- ScB2N3 (No. 156), using the AlB2N3 cell parameters: DFT-r2SCAN average high-frequency dielectric constant 6.936, static refractive index n(0) averaged over directions 2.634
- zinc-blende gallium mononitride: PBE+D3(BJ) average high-frequency dielectric constant 6.062, static refractive index n(0) averaged over directions 2.462, birefringence (n_e − n_o) 0.000 [experimental value: electronic permittivity = 5.35 (zinc blende, single crystal, 300 K), refractive index = 2.5 (zincblende, at 413 nm)]
- InAlN2 (No. 156): DFT-PBE (remark: doubtful) average high-frequency dielectric constant 6.534, static refractive index n(0) averaged over directions 2.556
- zinc-blende ZnSe (F-43m), +0.5% biaxial strain in the (001) plane: DFT-PBE (remark: doubtful) average high-frequency dielectric constant 7.508, static refractive index n(0) averaged over directions 2.740 [experimental value: unstrained ZnSe (F-43m): electronic permittivity = 6.2, refractive index = 2.4 (at 2500 nm)]
- rock-salt caesium chloride: DFT-PBE average high-frequency dielectric constant 2.364, static refractive index n(0) averaged over directions 1.538, birefringence (n_e − n_o) 0.000 [experimental value: refractive index = 1.534 (B1, at 589 nm, high-temperature form); CsCl (Pm-3m): electronic permittivity = 2.67 (low temperature)]
- TiPBr (No. 156), (0001)-plane biaxial strain: -1.5%, cell clamped out of plane: PBE+D3(BJ) (remark: doubtful) average high-frequency dielectric constant 16.72, static refractive index n(0) averaged over directions 4.089
- K2NaGaAs2 (No. 72), (001) plane strained biaxially by -2%: DFT-PBEsol (remark: doubtful) average high-frequency dielectric constant 7.736, static refractive index n(0) averaged over directions 2.781
- hafnium zirconate (No. 115): DFT (LDA) average high-frequency dielectric constant 5.279, static refractive index n(0) averaged over directions 2.298, birefringence (n_e − n_o) -0.130
- wurtzite indium monophosphide, +2% [0001] uniaxial strain: r²SCAN+D4 (remark: doubtful) average high-frequency dielectric constant 9.428 [experimental value: unstrained InP (zincblende, F-43m): electronic permittivity = 9.5 (298 K)]
- K4CdP2 (No. 166), +1.6% [11-20] uniaxial strain: DFT-PBEsol (remark: doubtful) average high-frequency dielectric constant 4.982, static refractive index n(0) averaged over directions 2.232
- Ga3AlP4 (No. 156), -2% [0001] uniaxial strain: DFT-PBEsol (remark: doubtful) average high-frequency dielectric constant 9.884, static refractive index n(0) averaged over directions 3.144
- sodium magnesium trifluoride (No. 62): r²SCAN+D4 average high-frequency dielectric constant 1.902, static refractive index n(0) averaged over directions 1.379 [experimental value: refractive index = 1.364 (orthorhombic perovskite (neighborite), at 589 nm)]
- rubidium hydroxide (No. 11): PBE+D3(BJ) average high-frequency dielectric constant 2.484, static refractive index n(0) averaged over directions 1.576
- CdZnSe2 (No. 160), using the CdZnS2 cell parameters: DFT-PBEsol (remark: doubtful) average high-frequency dielectric constant 7.591, static refractive index n(0) averaged over directions 2.755
- SnSiC2 (No. 186): DFT-PBEsol average high-frequency dielectric constant 8.459
- Be2LuN2Cl (No. 187): DFT-PBE average high-frequency dielectric constant 6.163, static refractive index n(0) averaged over directions 2.482
- rock-salt ZnO (Fm-3m): DFT-PBE average high-frequency dielectric constant 5.534, birefringence (n_e − n_o) 0.000 [experimental value: ZnO (P63mc): electronic permittivity = 3.7; ZnO (zincite, P63mc): size of the birefringence = 0.016 (at 589 nm, uniaxial positive)]
- Tl2ClI (No. 38): DFT-PBEsol average high-frequency dielectric constant 6.483, static refractive index n(0) averaged over directions 2.546
- ScAlN2 (P3m1): DFT-r2SCAN average high-frequency dielectric constant 5.314, static refractive index n(0) averaged over directions 2.305, birefringence (n_e − n_o) -0.022
- CuAu-ordered InGaP2: DFT-PBEsol (remark: doubtful) average high-frequency dielectric constant 11.32, static refractive index n(0) averaged over directions 3.364
- cubic SrTiO3 (Pm-3m), -1.5% uniaxial strain along [001]: DFT (LDA) average high-frequency dielectric constant 6.271 [experimental value: unstrained SrTiO3 (Pm-3m): electronic permittivity = 6.2 (square of refractive index)]
- wurtzite cadmium monosulfide (No. 186), (0001) plane strained biaxially by -1.5%: DFT-PBE (remark: doubtful) average high-frequency dielectric constant 6.183, static refractive index n(0) averaged over directions 2.486 [experimental value: unstrained CdS (P63mc): refractive index = 2.32; unstrained CdS (wurtzite, P63mc): electronic permittivity = 5.2 (298 K)]
- Sb2O3 (P-3m1): DFT-PBEsol (remark: doubtful) average high-frequency dielectric constant 11.42, static refractive index n(0) averaged over directions 3.380 [experimental value: Sb2O3 (senarmontite, Fd-3m): refractive index = 2.09 (at 589 nm)]
- rock-salt aluminium nitride: DFT-PBEsol average high-frequency dielectric constant 5.154 [experimental value: AlN (P63mc): electronic permittivity = 4.6]